Simulation summary

[HSE06] ScPtGa (space group Pnma), Ta substituting for Sc, 1 in 8: D(E) averaged from about 0.4 eV below to about 0.4 eV above EF = 0.348 states/eV per atom
[HSE06] Rb2PbO3 (space group Pnma): volume per atom = 20 Å^3/atom; vs experiment: volume 20.16 Å³/atom (diffraction)
[vdW-DF] triclinic InAg₃La₃ (space group P1̄), (010) slab, 11.2 Å film (remark: doubtful: it includes the strain energy of another functional's geometry): specific surface energy = 0.8 J/m^2
[BEEF-vdW] orthorhombic Zn₅Co₂La (space group Immm), V_{La}⁰ defect, 32-atom cell, from the pure elements (remark: doubtful: it includes the strain energy of another functional's geometry): defect formation enthalpy ΔHf = 4.0 eV
[HSE06] MnCoGe (space group P63/mmc), (10-10) surface, 10.4 Å film: D(E) averaged from about 0.2 eV below to about 0.2 eV above EF = 0.307 states/eV per atom, spin polarization near EF = -4.31 %, largest atomic spin magnetic moment = 3.831 μB
[SevenNet-0 (machine-learned potential)] BaCu (space group R-3m), Y substituting for Ba, 1 in 14: energy of substitution = 0.1 eV
[optB86b-vdW] orthorhombic In₄Au₈Zr₅Hf₃ (space group Amm2): D(E) averaged from about 0.4 eV below to about 0.4 eV above EF = 0.588 states/eV per atom
[WC] K2AgAuZrS4 (space group C222): theoretical energy band gap = 1.6 eV